Crystal, Space group, Theory, Volume [Å³ per atom], experiment
rhombohedral BeHLi2Sb, R3m, HSE06, 15.2, -
monoclinic CaNaO10PSiTi2, C2, r2SCAN, 11.4, -
monoclinic K2LiO4V, C2/m, r2SCAN, 15.0, volume = 15.24 Å³/atom (diffraction)
cubic B3LiN6Sr4, Im-3m, r²SCAN+rVV10, 14.6, volume = 14.80 Å³/atom (diffraction)